Computed values

According to HSE, GaAlB3N5 (R3m) (at 10 GPa) has a lowest optical phonon at the zone centre (negative if imaginary) of 125.9 cm⁻¹. According to PET-OMat-S (machine-learned potential), Mg₃N₂ (magnesium nitride) (No. 167) (under 8 GPa pressure) has a mean lattice thermal conductivity at 300 K of 14.44 W/(m K), a lattice thermal conductivity across the c axis at 300 K of 13.66 W/(m K), a lattice thermal conductivity along the c axis at 300 K of 15.98 W/(m K) and a mean lattice thermal conductivity at 300 K with a single isotope of each element of 14.96 W/(m K). At the HSE level, Ba₃TiSn₂O₉ (No. 164) shows a formation energy of -2.58 eV per atom. At the GGA-PBEsol level, K₂LiScI₂Br₄ (No. 87) ((110) in-plane biaxial strain of -0.75%) shows a static dielectric constant of 11.6. According to GGA-PBEsol, Ga2AlB3N2As4 (Cm) has an energy of mixing from GaB2NAs2 and GaAl2NAs2 in the P3m1 structure of 98.04 meV/atom. At the rVV10 level, HRhS2 (Pmn21) shows a mean electron effective mass of 0.31 electron masses. At the GGA-PBEsol level, Ga₆N₂P₃As (No. 156) ((0001) in-plane biaxial strain of +1%) (remark: without LO-TO splitting) shows a highest zone-center phonon frequency of 598 cm⁻¹. At the r²SCAN level, ilmenite-type magnesium metagermanate (No. 148) (uniaxially strained by -1% along [0001]) (remark: without LO-TO splitting) shows a highest zone-center phonon frequency of 719 cm⁻¹. Experimentally, unstrained MgGeO3 (R-3) has a highest zone-centre phonon of 722 cm⁻¹ (powder, Raman and infrared spectroscopy). At the WC level, TiSiC₂ (No. 156) shows a calculated band gap of 1.04 eV. At the GGA-PBEsol level, Sn₂Si₂CGe₃ (No. 38) (uniaxially strained by -3% along [001]) shows a lowest optical phonon at the zone centre (negative if imaginary) of 42.77 cm⁻¹. According to PET-MAD-S 1.6 (machine-learned potential), TaRuCu (I4mm) has an elastic constant C44 of 89.69 GPa and a Poisson's ratio (Hill average) of 0.344. At the DSH level, BaPb₂O₃ (No. 74) (in the unit cell of BaSn₂O₃) shows a calculated band gap of 2.46 eV. According to HSE, CoMgSb (No. 216) has a formation energy of 0.01 eV per atom. At the r²SCAN level, MgZnO₂ (No. 115) ((001) in-plane biaxial strain of +2%) shows a strain normal to the (001) plane of -3.272 %. According to GGA-PBEsol, InAlO3 (P63/mmc) has a volume of 10.9 Å³ per atom. According to PET-MAD-S 1.6 (machine-learned potential), WTiRu₆ (No. 187) has a formation energy of -0.18 eV per atom. According to rVV10, In2Se5S (P1) (+2% uniaxial strain along [001], other dimensions held) has an energy relative to the unstrained cell of 1.629 meV/atom and a uniaxial stress, positive in tension of 0.866 GPa. At the DFT-LDA level, HfO₂ (hafnium oxide) (No. 31) (strained +3.38% in shear between [100] and [010]) shows an energy relative to the unstrained cell of 3.963 meV/atom and a shear stress of 3.479 GPa. According to HSE, In₃AlAs₃Sb (No. 25) has a calculated band gap of 0.47 eV. According to SevenNet-0 (machine-learned potential), Lu₂Ga₂SiGe₃O₁₄ (No. 12) has a volume of 10.2 Å³ per atom. At the GGA-PBEsol level, La₃GaO (No. 221) shows a resistivity at 300 K of 24.4 μΩ cm. According to HSE, Pb₂Ge₃Si₃ (No. 38) has a highest zone-centre vibration of the computed cell of 363.5 cm⁻¹. At the MACE-MPA-0 (machine-learned potential) level, MgZn3SeSTe2 (Pm) shows a formation energy of -0.70 eV per atom. At the HSE level, NaLi₃Cu₄S₄ (No. 12) shows a mean distance from Na to its 12 nearest neighbours of 2.973 Å and a mean distance from Li to its 12 nearest neighbours of 2.841 Å.